Crystal & Space group & Case & observed & Theory & Result \\
\hline
Ti$_2$NiB$_2$ & Cmmm, no. 65 & compare: mixture & - & RPBE & V$_0$ (RPBE) 10.83 Å³ per atom; RPBE formation energy -0.759 eV atom⁻¹; largest atomic magnetic moment calculated with the RPBE functional 0.00 μ_B \\
Cr$_2$CoGa & P$\bar{3}$m1, no. 164 & compare: mixture & - & RPBE & V$_0$ (RPBE) 12.73 Å³ per atom; RPBE formation energy -0.077 eV atom⁻¹; largest atomic magnetic moment calculated with the RPBE functional 2.63 μ_B \\
TiRu$_3$O$_6$ & R3, no. 146 & compare: mixture & - & RPBE & V$_0$ (RPBE) 10.84 Å³ per atom; RPBE formation energy -1.141 eV atom⁻¹ \\
YNbCo & P4/nmm, no. 129 & compare: mixture & - & RPBE & V$_0$ (RPBE) 20.64 Å³ per atom; RPBE formation energy -0.146 eV atom⁻¹ \\
YPt & Cmcm, no. 63 & compare: structure & YPt (Pnma): formation enthalpy -208 kJ/mol, or -1.078 eV/atom (powder, direct synthesis calorimetry at 1473 K) & RPBE & V$_0$ (RPBE) 22.99 Å³ per atom; RPBE formation energy -1.248 eV atom⁻¹ \\
Re$_4$OsC & Pmm2, no. 25 & compare: mixture & - & RPBE & V$_0$ (RPBE) 13.35 Å³ per atom; RPBE formation energy -0.027 eV atom⁻¹ \\
Co9Al & P4/m & compare: mixture & - & RPBE & V$_0$ (RPBE) 11.56 Å³ per atom; RPBE formation energy -0.028 eV atom⁻¹; largest atomic magnetic moment calculated with the RPBE functional 1.88 μ_B \\
Fr$_2$InCmCl$_6$ & Fm$\bar{3}$m, no. 225 & compare: mixture & - & RPBE & V$_0$ (RPBE) 42.51 Å³ per atom; RPBE formation energy -1.865 eV atom⁻¹; largest atomic magnetic moment calculated with the RPBE functional 6.63 μ_B \\
HfIr12In3B2 & P-4m2 & compare: mixture & - & RPBE & V$_0$ (RPBE) 15.12 Å³ per atom; RPBE formation energy -0.280 eV atom⁻¹ \\
calcite-type AlBO$_3$ & - & compare: mixture & volume 7.91 Å³/atom (diffraction) & RPBE & V$_0$ (RPBE) 8.36 Å³ per atom; RPBE formation energy -2.495 eV atom⁻¹ \\
B$_5$C$_2$N$_5$ & P3m1, no. 156 & compare: mixture & - & RPBE & V$_0$ (RPBE) 6.03 Å³ per atom; RPBE formation energy -0.735 eV atom⁻¹ \\
Sc2Fe3Si3 & P4/nmm & compare: mixture & - & RPBE & V$_0$ (RPBE) 14.89 Å³ per atom; RPBE formation energy -0.590 eV atom⁻¹; largest atomic magnetic moment calculated with the RPBE functional 0.69 μ_B \\
Hf$_2$Ti$_2$Pd & I4/mmm, no. 139 & compare: mixture & - & RPBE & V$_0$ (RPBE) 19.20 Å³ per atom; RPBE formation energy -0.247 eV atom⁻¹; largest atomic magnetic moment calculated with the RPBE functional 0.68 μ_B \\
gamma-CuI & - & compare: mixture & volume 27.74 Å³/atom (diffraction), formation enthalpy -68 kJ/mol (zincblende) & RPBE & V$_0$ (RPBE) 29.73 Å³ per atom; RPBE formation energy -0.128 eV atom⁻¹ \\
Ni$_2$Be$_3$B & P6$_3$/mmc, no. 194 & compare: mixture & - & RPBE & V$_0$ (RPBE) 8.14 Å³ per atom; RPBE formation energy -0.286 eV atom⁻¹ \\
Ni2ZrSn & Fm-3m & compare: mixture & volume 15.38 Å³/atom (diffraction) & RPBE & V$_0$ (RPBE) 16.12 Å³ per atom; RPBE formation energy -0.474 eV atom⁻¹ \\
CO2 & I-42d & compare: structure & CO2 (Pa-3): volume 14.82 Å³/atom (150 K, diffraction) & RPBE & V$_0$ (RPBE) 8.08 Å³ per atom; RPBE formation energy -0.675 eV atom⁻¹ \\
Pa2GeS & R-3m & compare: elements & - & RPBE & V$_0$ (RPBE) 23.29 Å³ per atom; RPBE formation energy -1.015 eV atom⁻¹ \\